Calculations on Cs2TlNiOF5 (I4mm) with r2SCAN+U shifted to the HSE06 gap yield a refractive index for 589 nm light polarised normal to the c axis of 1.69 and a c-axis refractive index at 589 nm of 1.84.
Calculations on bromide of Millon's base (P6_3/mmc) with r2SCAN+rVV10 shifted to the HSE06 gap yield a refractive index for 589 nm light polarised normal to the c axis of 2.25 and a c-axis refractive index at 589 nm of 2.27.
Calculations on calcium metavanadate (C222) with r2SCAN shifted to the HSE06 gap yield an index of refraction for a-polarized light (589 nm) of 2.15, a n_b(589 nm) of 2.06 and a c-axis refractive index at 589 nm of 2.07.
Calculations on Bi14MoO24 (I4/m) with r2SCAN shifted to the HSE06 gap yield a refractive index for 589 nm light polarised normal to the c axis of 2.39 and a c-axis refractive index at 589 nm of 2.12.
Calculations on C4H8CuN2O6 (P2_1/c) with r2SCAN+rVV10 shifted to the HSE06 gap yield a real part of the refractive index at 589 nm with the electric field 15° off the a axis of 1.52, a n_b(589 nm) of 1.54 and a n(589 nm) at 38° from c of 1.62.
With r2SCAN shifted to the HSE06 gap, we obtain for CsNa2Y2(BO3)(PO4)2 (Cmcm) an index of refraction for a-polarized light (589 nm) of 1.62, a n_b(589 nm) of 1.64 and a c-axis refractive index at 589 nm of 1.64.
With r2SCAN shifted to the HSE06 gap, we obtain for Cs2Rb2RuO4 (C2/m) a n(589 nm) at 34° from c of 1.95, a principal refractive index at 589 nm (55° from b) of 2.21 and a principal refractive index at 589 nm (43° from b) of 2.39.
In experiments on AgF (Fm-3m), the refractive index is 1.8 (at 589 nm). In experiments on AgF (phase not stated), the refractive index is 1.73 (extrapolated to infinite wavelength). With r2SCAN shifted to the HSE06 gap, we obtain for silver fluoride (P6_3/mmc) a refractive index for 589 nm light polarised normal to the c axis of 2.02 and a c-axis refractive index at 589 nm of 2.04.
Calculations on La3GeS6 (Cmc2_1) with r2SCAN+rVV10 shifted to the HSE06 gap yield an index of refraction for a-polarized light (589 nm) of 2.76, a n_b(589 nm) of 2.67 and a c-axis refractive index at 589 nm of 3.12.
Calculations on Cs2P2S6 (Immm) with r2SCAN+rVV10 shifted to the HSE06 gap yield an index of refraction for a-polarized light (589 nm) of 2.18, a n_b(589 nm) of 1.96 and a c-axis refractive index at 589 nm of 2.17.
With r2SCAN shifted to the HSE06 gap, we obtain for LiInSi2O6 (C2/c) a refractive index along a* (λ = 589 nm) of 1.67, a n_b(589 nm) of 1.68 and a c-axis refractive index at 589 nm of 1.69.
Calculations on K3PO3S (R3c) with r2SCAN shifted to the HSE06 gap yield a refractive index for 589 nm light polarised normal to the c axis of 1.64 and a c-axis refractive index at 589 nm of 1.71.
With r2SCAN+rVV10 shifted to the HSE06 gap, we obtain for Sr5P8 (C2/m) a n (λ = 589 nm, E nearly ⊥ ab) of 3.37, a real part of the refractive index at 589 nm with the electric field 7° off the a axis of 3.44 and a n_b(589 nm) of 3.45.
With r2SCAN+rVV10 shifted to the HSE06 gap, we obtain for YAuGeTe3 (P2_1/m) a real part of the refractive index at 589 nm with the electric field 48° off the a axis of 4.24, a n_b(589 nm) of 5.09 and a n(589 nm) at 32° from c of 5.32.
Experiment gives Ba5(PO4)3Cl (P63/m) a refractive index of 1.696 (at 589 nm, in the basal plane) and a refractive index of 1.694 (alforsite, apatite type, at 589 nm, along c, synthetic). With r2SCAN shifted to the HSE06 gap, we obtain for apatite-type barium chlorophosphate a refractive index for 589 nm light polarised normal to the c axis of 1.72 and a c-axis refractive index at 589 nm of 1.73.
With r2SCAN+rVV10 shifted to the HSE06 gap, we obtain for Ca3SbTe (Cmce) an index of refraction for a-polarized light (589 nm) of 2.84, a n_b(589 nm) of 3.08 and a c-axis refractive index at 589 nm of 3.22.
Calculations on K2TeCl4 (I4/mmm) with r2SCAN+rVV10 shifted to the HSE06 gap yield a refractive index for 589 nm light polarised normal to the c axis of 2.08 and a c-axis refractive index at 589 nm of 1.65.
Calculations on NbON (P1) with r2SCAN shifted to the HSE06 gap yield a principal refractive index at 589 nm (39° from b) of 3.07, a real part of the refractive index at 589 nm with the electric field 38° off the a axis of 3.12 and a n(589 nm) at 23° from c of 3.36.
With r2SCAN+U shifted to the HSE06 gap, we obtain for Sr5Ca3Mn5Ti3O24 (P1) a 589 nm index of refraction with vibration direction approximately normal to (100) of 2.63, a refractive index n for 589 nm light polarised nearly perpendicular to (010) of 2.71 and a n(589 nm) at 5° from c of 2.73.
With r2SCAN+U+rVV10 shifted to the HSE06 gap, we obtain for manganese hexafluorozirconate (C2/m) a n_b(589 nm) of 1.49, a n(589 nm) at 39° from c of 1.54 and a real part of the refractive index at 589 nm with the electric field 51° off the a axis of 1.57.
With r2SCAN shifted to the HSE06 gap, we obtain for MgMnScS4 (C2/c) a n(589 nm) at 59° from c of 2.00, a real part of the refractive index at 589 nm with the electric field 16° off the a axis of 2.60 and a n_b(589 nm) of 2.69.
With r2SCAN+U shifted to the HSE06 gap, we obtain for Sr2Cu2CoAlO7 (Ima2) an index of refraction for a-polarized light (589 nm) of 2.04, a n_b(589 nm) of 2.33 and a c-axis refractive index at 589 nm of 2.33.
With r2SCAN shifted to the HSE06 gap, we obtain for Cu2ZrSe3 (C2/m) a n_b(589 nm) of 3.50, a real part of the refractive index at 589 nm with the electric field 4° off the a axis of 3.53 and a n (λ = 589 nm, E nearly ⊥ ab) of 3.85.
Calculations on HoUSe4 (C2/m) with r2SCAN+rVV10 shifted to the HSE06 gap yield a real part of the refractive index at 589 nm with the electric field 4° off the a axis of 2.96, a n_b(589 nm) of 3.46 and a n (λ = 589 nm, E nearly ⊥ ab) of 3.71.
Calculations on RbAs4F13 (I-4) with r2SCAN shifted to the HSE06 gap yield a refractive index for 589 nm light polarised normal to the c axis of 1.55 and a c-axis refractive index at 589 nm of 1.58.
With r2SCAN+rVV10 shifted to the HSE06 gap, we obtain for AgCl4F (C2/c) a n (λ = 589 nm, E nearly ⊥ ab) of 1.61, a n_b(589 nm) of 1.95 and a real part of the refractive index at 589 nm with the electric field 3° off the a axis of 2.12.
With r2SCAN+rVV10 shifted to the HSE06 gap, we obtain for C24H32CuN4O6 (P-1) a n(589 nm) at 18° from c of 1.54, a principal refractive index at 589 nm (35° from b) of 1.72 and a real part of the refractive index at 589 nm with the electric field 27° off the a axis of 1.82.
Calculations on CuZn(OH)3Cl (P21/m) with r2SCAN+rVV10 shifted to the HSE06 gap yield a n(589 nm) at 35° from c of 1.72, a n_b(589 nm) of 1.73 and a real part of the refractive index at 589 nm with the electric field 37° off the a axis of 1.76.
Calculations on RbGeBr3 (Pna21) with r2SCAN+rVV10 shifted to the HSE06 gap yield an index of refraction for a-polarized light (589 nm) of 2.21, a n_b(589 nm) of 2.19 and a c-axis refractive index at 589 nm of 2.27.
With r2SCAN shifted to the HSE06 gap, we obtain for LaCuMg2S4 (Cmcm) an index of refraction for a-polarized light (589 nm) of 2.73, a n_b(589 nm) of 2.71 and a c-axis refractive index at 589 nm of 2.56.
With r2SCAN+rVV10 shifted to the HSE06 gap, we obtain for Cs4In2S5 (P-1) a real part of the refractive index at 589 nm with the electric field 11° off the a axis of 2.04, a refractive index n for 589 nm light polarised nearly perpendicular to (010) of 2.07 and a n(589 nm) at 32° from c of 2.13.
Calculations on Ca2Mg3H10 (C2/m) with r2SCAN shifted to the HSE06 gap yield a n(589 nm) at 51° from c of 2.05, a real part of the refractive index at 589 nm with the electric field 30° off the a axis of 2.06 and a n_b(589 nm) of 2.07.